Computed values

Q: What does PET-MAD-S 1.6 (machine-learned potential) give for MgGeN2 (space group R3m) (-0.75% biaxial strain in the (0001) plane)?
A: The volume per atom is 11.8 A^3/atom.

Task: estimate the GGA-PBE result for IrPd$_{3}$ (space group Pm$\bar{3}$m).
Answer: volume per atom 15.0 A^3/atom

Q: What does GGA-PBEsol give for Sc2InN3 (space group I4/mmm) (+2.4% uniaxial strain along [001])?
A: The volume per atom is 11.8 A^3/atom.

Q: What does GGA-PBEsol give for YAg$_{2}$ (space group I4/mmm)?
A: The volume per atom is 20.5 A^3/atom.

Measurements on SrC2 (I4/mmm) find a volume of 19.09 Å³/atom (diffraction).
Task: estimate the PET-OMAD-S (machine-learned potential) result for tetragonal SrC$_{2}$ (space group I4/mmm).
Answer: volume per atom 18.4 A^3/atom

In experiments on Li2AgSn (F-43m), the volume is 17.58 Å³/atom (diffraction).
Task: estimate the LDA result for Li$_{2}$AgSn (space group F$\bar{4}$3m).
Answer: volume per atom 16.3 A^3/atom

Experimentally, Li2Te (Fm-3m) has a volume of 22.93 Å³/atom (diffraction).
Task: estimate the GGA-PBEsol result for antifluorite Li$_{2}$Te.
Answer: volume per atom 22.3 A^3/atom

As measured, TiPdGe (P-62m) at ambient pressure has a volume of 15.52 Å³/atom (293 K, diffraction).
Q: What does LDA give for half-Heusler TiPdGe (at 10 GPa)?
A: The volume per atom is 15.7 A^3/atom.

Q: What does GGA-PBEsol give for Cu$_{4}$I$_{3}$Cl (space group P$\bar{4}$3m)?
A: The volume per atom is 24.3 A^3/atom.

In the lab, unstrained NiSi3P4 (I-42m) shows a volume of 17.22 Å³/atom (diffraction).
Q: What does GGA-PBE give for NiSi$_{3}$P$_{4}$ (space group I$\bar{4}$2m) (+2% isotropic strain within the (001) plane)?
A: The volume per atom is 18.1 A^3/atom.

As measured, K3Sb (P63/mmc) has a volume of 42.02 Å³/atom (diffraction).
Task: estimate the r²SCAN result for hexagonal K$_{3}$Sb.
Answer: volume per atom 43.0 A^3/atom

When unstrained Li3As (P63/mmc) is measured, the volume is 16.27 Å³/atom (diffraction).
Task: estimate the PBEsol+D3(BJ) result for Li3As (space group P63/mmc) (+1% uniaxial strain along [0001]).
Answer: volume per atom 14.7 A^3/atom